formula  space group  system  theory  remark  result  experiment
zinc-blende BiIn  -  -  GGA-PBE  -  volume 40.1 Å³/atom  BiIn (P4/nmm): volume 29.88 Å³/atom (diffraction)
t-Te  -  (0001) face, 9.9 Å thick film  LDA  -  work function 4.63 eV  Te (P3121): work function 4.8 eV (photoelectric)
ordered ZnS0.75Se0.25  #156  (11-20) face, 5.7 Å thick film  PET-OMat-S (machine-learned potential)  -  surface energy 0.38 J/m2  -
ordered HgS0.5Se0.5  #115  neutral Se on the S site, 32-atom cell, μ_i = μ_i(pure element)  GGA-PBEsol  -  defect formation energy -0.03 eV  -
bcc W  -  (111) face, 7.4 Å thick film  revPBE  -  work function 4.16 eV  work function 4.45 eV (bcc, single crystal, (111) face, contact potential difference)
BiSbSeTe2  #160  -  SevenNet-0+D3(BJ) (machine-learned potential)  without LO-TO splitting  top optical phonon 163 cm-1  -
SnSb2Te4  #166  atomically thin sheet, layer number N = 1  LDA  -  ionization energy 5.14 eV  -
BiSbTe3  P2/m  sheet, 1 layer  HSE06@PBE  -  electron affinity 4.05 eV  -
berndtite (SnS2)  #164  atomically thin sheet, 2-layer  r²SCAN+rVV10  -  electron affinity 5.22 eV  SnS2 (P-3m1): electron affinity 4.24 eV
Sc4YN5  #12  (100) face, 18.6 Å thick film  GGA-PBEsol  -  surface energy 3.07 J/m2  -
θ-CuAl2  #140  (101) face, 5.6 Å thick film  GGA-PBE  -  work function 4.41 eV  -
tetragonal FeZr2  -  (101) face, 8.3 Å thick film  LDA  doubtful: it includes the strain energy of another functional's geometry  surface energy 2.12 J/m2  -